Calculated properties

We ran PET-OMat-S (machine-learned potential) on Pb3ZnS2Te2 (R3m) (remark: without LO-TO splitting) and found that its highest-frequency Γ mode without LO–TO splitting is 258 1/cm.
We ran PBE0 on NiGa2S4 (nickel thiogallate) (C2/m, monoclinic) and found that its calculated bandgap energy is 2.50 eV. In experiments on NiGa2S4 (P-3m1), the band gap is 1.6 eV (0 K, indirect absorption edge against temperature).
When Ru5 Ti1 (Cmmm, orthorhombic) is calculated with PBEsol, the volume is 13.8 Å³ per atom.
When ordered Mg0.6Zn0.4O (Immm, orthorhombic) (at 6 GPa) is calculated with HSE06, the calculated bandgap energy is 4.72 eV.
We ran PBEsol on Al4 Lu1 Ti2 (I4/mmm, tetragonal) and found that its Debye temperature from elastic wave velocities is 460.6 K.
We ran EAM (force field) on Au1 Co1 Ni1 (I4mm, tetragonal) (remark: without LO-TO splitting) and found that its highest-frequency Γ mode without LO–TO splitting is 235 1/cm.
We ran PBEsol on Se1 Sn1 Te1 (C2/m, monoclinic) and found that its calculated bandgap energy is 0.00 eV.
When Ta2O5 (ditantalum pentoxide) (Cmmm, orthorhombic) (+1.8% shear strain between [100] and [010]) is calculated with revPBE0, the calculated bandgap energy is 4.46 eV. Experiment gives unstrained Ta2O5 (phase not stated) a band gap of 3.9 eV.
When N1 Nd3 Sn1 (Pm-3m, cubic) is calculated with HISS, the calculated bandgap energy is 0.00 eV.
When alpha-germanium(II) telluride (-0.5% biaxial strain in the (0001) plane) is calculated with r2SCAN, the strain energy per atom is 0.407 meV per atom and the average in-plane stress (σ_xx + σ_yy)/2 (tensile > 0) is -0.467 GPa.
When Ba3 O9 Ti1 Zr2 (P-3m1, trigonal) is calculated with revPBE0, the calculated bandgap energy is 4.88 eV.
When omega-columbium (P6/mmm, hexagonal) is calculated with HISS, the electronic density of states near the Fermi level (within about 0.4 eV) is 0.748 states/eV per atom and the max. Γ phonon freq. (computed cell) is 274.2 1/cm.
We ran PET-OMat-S (machine-learned potential) on Ba1 Cd1 Pt4 (F-43m, cubic) and found that its volume is 20.1 Å³ per atom.
We ran PET-MAD-S 1.6+D3(BJ) (machine-learned potential) on Cd4Hg3S6Se (R3m) (at 4 GPa) (remark: without LO-TO splitting) and found that its highest-frequency Γ mode without LO–TO splitting is 322 1/cm.
When Cu3 S2 Se1 Ta1 Te1 (Cm, monoclinic) is calculated with TM (remark: doubtful), the m_e* is 1.10 m_e.
We ran r2SCAN on N1 Ti1 V1 (P4/mmm, tetragonal) and found that its volume is 11.4 Å³ per atom.
When Eu1 Ge4 Ir4 Sr1 (Cmmm, orthorhombic) is calculated with HSE06, the calculated bandgap energy is 0.00 eV.
When Cs2 F5 Ga1 (P4/mmm, tetragonal) is calculated with PBEsol+D3(BJ), the E_form is -2.85 eV per atom.
When Ca1 Cu2 Si1 Te4 (I-42m, tetragonal) is calculated with HLE16, the harmonic mean of the directional hole effective masses is 0.891 m_e.
We ran PBEsol on HfZrO4 (P-4m2) (+4.5% shear strain between [001] and [110]) (remark: doubtful: two programs disagree under PBEsol) and found that its average lattice thermal conductivity at 300 K is 3.660 W/m·K, its κ_L perpendicular to c at 300 K is 3.908 W/m·K and its isotropic average of the lattice thermal conductivity tensor at 300 K in the absence of isotopic disorder is 3.664 W/m·K.
We ran HSE06 on La1 O3 Sc1 (C2/c, monoclinic) and found that its calculated bandgap energy is 5.72 eV. Measurements on La1 O3 Sc1 (Pnma) find a band gap of 6.0 eV (onset of optical conductivity).
When La2 Na2 S1 Se3 (Cm, monoclinic) is calculated with PBEsol, the bulk modulus is 37 GPa.
We ran vdW-DF3-opt1 on CaHfIrAl (F-43m) and found that its calculated bandgap energy is 1.03 eV.
We ran AM05 on Ru2 Si1 Zr1 (Fm-3m, cubic) (at 1.5 GPa) and found that its volume is 14.4 Å³ per atom.